Simulation summary

HSE06 hybrid DFT gives Ni2AuCuIn8 (P422, tetragonal) an atomic volume of 19.8 Å³ per atom.

r2SCAN+D3(BJ) predicts that Sc4SSeTe4 (Cm, monoclinic) has a mass density of 4.839 g/cm3, an average nearest-neighbor distance ⟨d_NN⟩ of 2.742 angstrom, an a of 19.80 angstrom, a b of 4.019 angstrom, a length of lattice vector c of 6.958 angstrom and a lattice parameter β (conventional cell) of 96.75 degrees.

MS0 gives SrAg2S2 (P-3m1, trigonal) a theoretical direct band gap of 1.281 eV.

HSE06 hybrid DFT predicts that stannite-type Cu2ZnGeSe4 (biaxial ε_∥ = +0.75%, (110) plane) has a theoretical direct band gap of 0.826 eV, a strain energy of 0.936 meV atom⁻¹ and a mean biaxial stress (tension positive) of 0.900 GPa. In the lab, unstrained Cu2ZnGeSe4 (I-4) shows a band gap of 1.38 eV (powder, diffuse reflectance).

PET-OMat-S (machine-learned potential) predicts that TiFeGa (I4mm, tetragonal) has a polycrystalline shear modulus in the Voigt-Reuss-Hill approximation of 43.85 GPa, an isotropic Young's modulus in the Voigt–Reuss–Hill (VRH) scheme of 118.0 GPa, a C11 of 144.2 GPa, a C12 of 115.3 GPa, a C13 of 112.1 GPa and a C33 of 179.4 GPa.

r2SCAN meta-GGA predicts that Ti4Mn3Ru (Pmmm) (on the lattice of V4Mn3Ru) has an average DOS within approximately ±0.2 eV of the Fermi level of 0.865 states/eV per atom.

rev-vdW-DF2 predicts that Sc2Te3 (Fmm2, orthorhombic) has a theoretical direct band gap of 0.856 eV.

SG4 predicts that Ca2Zr2N5 (P4/mmm, tetragonal) has an E_f of -0.76 eV per atom.